DFT results

LDA run on tetragonal MgFePd6 in P4/mmm, +2% biaxial strain parallel to (001) finished: calculated band gap = 0.00 eV
B3LYP run on orthorhombic YAuOS in Cmme, under biaxial strain of +2% in the (001) plane, other dimensions fixed finished: calculated band gap = 1.78 eV
PBEsol+SOC run on CsNaCd2P2 in P4mm finished: calculated band gap = 0.15 eV
SCAN run on HfZrAg in I4mm finished: calculated band gap = 0.00 eV
HSE06 run on tetragonal VGe2 in I4/mmm finished: calculated band gap = 0.00 eV
HSE06 run on 1T-PdSe2 in P-3m1, +1% uniaxial strain along [1-100] finished: calculated band gap = 0.00 eV [measured: unstrained PdSe2 (layered pentagonal, Pbca): band gap 0.5 eV (optical transmission and reflection)]
PBEsol+DMFT run on MoZrSeTe3 in P3m1 finished: calculated band gap = 0.00 eV
HSE06 run on tetragonal Ca2OSe in P4/nmm finished: calculated band gap = 3.55 eV
rVV10 run on monoclinic C2N4O4Te3 in C2/c, +3% [100] uniaxial strain, lateral dimensions fixed (remark: doubtful: the cell isn't fully relaxed) finished: calculated band gap = 0.33 eV
DD-r2SCANH run on monoclinic C6F4Br2 in P21/c finished: calculated band gap = 6.24 eV
HSE06 run on Ba2ZnWO6 in Fm-3m finished: calculated band gap = 4.46 eV
GW (G0W0@LDA) run on cubic perovskite CsPbCl3, -1% biaxial strain parallel to (001) finished: calculated band gap = 3.01 eV
PBEsol+DMFT run on orthorhombic Mn4PdNi in Amm2 finished: calculated band gap = 0.00 eV
r2SCAN run on monoclinic Ag2Al2S3Te in C2 finished: calculated band gap = 2.06 eV
MS-PBEl run on monoclinic Si4H8N2S2 in C2/c, under biaxial strain of -3% in the (100) plane, other dimensions fixed finished: calculated band gap = 3.59 eV
vdW-DF-C09 run on La2Ir4GaSn3 in P-4m2 finished: calculated band gap = 0.00 eV
HSEsol run on tetragonal MgPt4PdSb in P4/mmm, -1.5% biaxial strain parallel to (001) finished: calculated band gap = 0.00 eV
HSE06 run on monoclinic In3AlP3Sb in Pm finished: calculated band gap = 0.43 eV
r2SCAN+SOC run on tetragonal In3Se in I4/mmm finished: calculated band gap = 0.00 eV
HSE06 run on monoclinic CsNaO2 in C2/c finished: calculated band gap = 3.36 eV
r2SCAN run on monoclinic AgCu3Se2 in C2/m finished: calculated band gap = 0.00 eV
HISS+SOC run on rhombohedral Sn6H12N3OP in R3m finished: calculated band gap = 3.76 eV
LDA run on hexagonal Zr6RuTeSe in P-6 finished: calculated band gap = 0.00 eV
HSE06 run on rhombohedral Mg2YAsO6 in R3, R3 ordered phase, 46% dissimilar pairs finished: calculated band gap = 5.68 eV
PBEsol+DMFT run on FeCl2F6 in R-3, at 4.5 GPa finished: calculated band gap = 0.00 eV
LDA run on monoclinic NbPt in P2/m finished: calculated band gap = 0.00 eV [measured: NbPt (phase not stated): band gap 0 eV (a metal, no gap)]
GLLB-SC run on orthorhombic GaAlPAs in Pmm2, +2.25% biaxial strain parallel to (100) finished: calculated band gap = 1.66 eV
HSE06 run on trigonal La2Al2Pb3Ge in P3m1, uniaxial strain ∥ [11-20]: -1.6% finished: calculated band gap = 0.00 eV
LDA run on Mg2Pb3S3Se2 in Imm2 finished: calculated band gap = 0.61 eV
OFR2 run on cubic LaIrSi in P213, pressure: 2 GPa finished: calculated band gap = 0.00 eV [measured: LaIrSi (P213) at ambient pressure: band gap 0 eV (a metal, no gap)]
HSE06 run on tetragonal NdRu2AsP in I4mm finished: calculated band gap = 0.00 eV
GW (G0W0@r2SCAN) run on triclinic C10H16N2O8Pd in P1 finished: calculated band gap = 5.49 eV